Cu2MoO4 (space group Cmc21) by r2SCAN+U → shear modulus G 28 GPa, Young's modulus (Y) 75 GPa
ScSe (space group R3m) by DFT (r2SCAN) → mean atomic volume 20.5 A^3/atom; vs lab value: ScSe (Fm-3m): volume 20.09 Å³/atom (diffraction)
cubic IrSi$_{2}$ (space group Fm-3m, cubic) by DFT (r2SCAN) → mean atomic volume 15.2 A^3/atom
half-Heusler MgPdSb by r2SCAN+rVV10 → shear modulus G 33 GPa, Young's modulus (Y) 88 GPa